Calculations on the (001) surface plane of ZnGeO3 (Pnma) (7.5 Å thick layer) with r²SCAN yield an electron affinity of 5.30 eV.
Calculations on H at the O position (site 2 of 2) in YBiV2O8 (I-4m2) (12.5% H doping) with r²SCAN yield a net spin moment of the cell of 1 μB.
Calculations on the (10-10) surface plane of Zr3Ir2RhAl3 (P-62m) (6.1 Å thick layer) with r2SCAN+SOC (remark: doubtful: it includes the strain energy of another functional's geometry) yield a surface energy of 2.19 J/m2.
With r²SCAN, we obtain for the (10-10) surface of Ti3Ir2In3 (P-62m) (12.6 Å film) a work function of 4.18 eV.
Calculations on ZrMo2O8 (P-3m1) with r2SCAN+D3(BJ) yield a lattice constant a of 5.909 Å and a lattice constant c of 5.695 Å.
With B1WC, we obtain for S substituting for O (site 4 of 4) in β-Li3TaO4 (C2/c) (1 in 16) a calculated widest gap near the Fermi level of 4.269 eV and a calculated gap between filled and empty levels of 4.269 eV. When undoped Li3TaO4 (C2/c) is measured, the smallest direct gap is 4.85 eV (diffuse reflectance).
With r²SCAN, we obtain for the (101) surface plane of Fe6Co2N (I4/mmm) (8.2 Å thick layer) a net magnetic moment of 2.33 μB/atom.
With HSE06+D3(BJ), we obtain for InBi2Se4 (R-3m) a calculated band gap of 0.00 eV.
Calculations on TaW3S7Se (Cm) with HISS yield a density of states within about 0.4 eV of the Fermi level of 0.177 states/eV per atom.
Calculations on a sheet of Sb2CrS6 (C2/m) (1 layer) with BEEF-vdW yield a net magnetic moment of 0.24 μB/atom.
Calculations on V substituting for Hf (next to 2 S and 4 Se) in a sheet of Hf2Zr3S7Se3 (1 in 4) with r²SCAN yield a net spin moment of the cell of 1 μB and a largest spin moment on one atom of 1.187 μB.
Calculations on Cd3Zn2SSe4 (Cm) with r²SCAN yield a lattice constant a of 7.198 Å, a lattice constant b of 4.156 Å and a lattice constant c of 17.30 Å.
With evGW@r2SCAN, we obtain for neutral antisite Y on the In sublattice in InYAl2N4 (P3m1) (+3% biaxial strain in the (0001) plane of the ordered structure, 32-atom supercell) a calculated widest gap near the Fermi level of 2.758 eV and a calculated gap between filled and empty levels of 2.758 eV.
Calculations on neutral antisite Ir on the Hf sublattice (14-fold site) in Hf6IrSb2 (P31m) (27-atom supercell) with optB88-vdW yield a density of states within about 0.4 eV of the Fermi level of 0.672 states/eV per atom.
Calculations on the (0001) surface plane of Ag8Cu (P-31m) (6.9 Å thick layer) with SevenNet-l3i5 (machine-learned potential) yield a surface energy of 0.67 J/m2.
Calculations on the (010) surface plane of FeRhS4 (P21/c) (8.2 Å thick layer) with GGA-PBEsol yield a surface energy of 0.85 J/m2.